## dititanium oxide (No. 58)
HSE06 hybrid DFT results
V/N: 11.9 Å^3/atom

## cubic barium zirconate
SG4 results
V/N: 14.6 Å^3/atom
experimental value: volume 14.73 Å³/atom (diffraction)

## TaGe (No. 109)
SevenNet-l3i5 (machine-learned potential) results
remark: doubtful: it relaxed to a cell whose proportions differ from the given one's by over 8%
V/N: 17.8 Å^3/atom

## V2WS2Se4 (No. 8)
rVV10 results
V/N: 20.0 Å^3/atom

## AuFeI4 (I-4)
DFT (PBEsol) results
remark: not the ground state
V/N: 35.7 Å^3/atom

## γ''-Ni3Nb, uniaxial [110] strain of -0.5%
r2SCAN meta-GGA results
V/N: 12.0 Å^3/atom
experimental value: unstrained Ni3Nb (I4/mmm): volume 12.14 Å³/atom (diffraction)

## ScTiCu4Al2 (P4/mmm)
PET-OMat-S (machine-learned potential) results
V/N: 14.2 Å^3/atom

## InCdPSe (No. 160)
r2SCAN meta-GGA results
V/N: 27.2 Å^3/atom

## MgCaTe2 (No. 166)
DFT (PBEsol) results
V/N: 28.4 Å^3/atom

## CdI2-type nickel dioxide
HSE06+D3 results
V/N: 10.1 Å^3/atom

## RhCaGe3 (No. 107)
DFT (PBEsol) results
V/N: 19.0 Å^3/atom

## HgAg2SiO4 (No. 121)
AM05 results
V/N: 14.4 Å^3/atom